First-principles data

Q: What does GGA-PBEsol give for Mg3Y4Fe2 (space group P2/m)?
A: The average volume per atom is 23.4 Å3/atom.

Q: What does HSE give for tetragonal AlB4N5 (space group #82)?
A: The average volume per atom is 6.6 Å3/atom.

Q: What does SevenNet-l3i5 (machine-learned potential) give for trigonal TaSn2Sc3Ca3O14 (space group #150) (at p = 12 GPa)?
A: The average volume per atom is 13.0 Å3/atom.

When C30H12O4 (P-1) at ambient pressure is measured, the volume is 9.88 Å³/atom (298 K, diffraction).
Q: What does HSE06+D3 give for triclinic C30H12O4 (space group #2) (at p = 8 GPa)?
A: The average volume per atom is 7.6 Å3/atom.

Task: estimate the SevenNet-l3i5 (machine-learned potential) result for In4SiS4 (space group Cc).
Answer: average volume per atom 27.0 Å3/atom

When unstrained SrSnO3 (Pnma) is measured, the volume is 13.13 Å³/atom (diffraction).
Task: estimate the HSE result for tetragonal strontium stannate (space group #140) (+3% isotropic strain within the (001) plane).
Answer: average volume per atom 13.8 Å3/atom

Q: What does MACE-MPA-0 (machine-learned potential) give for trigonal SnZrHfSe6 (space group #156) (remark: doubtful: it relaxed to a cell whose proportions differ from the given one's by over 8%)?
A: The average volume per atom is 25.6 Å3/atom.

Task: estimate the HSEsol result for tetragonal Al2Nb5W (space group #115).
Answer: average volume per atom 16.6 Å3/atom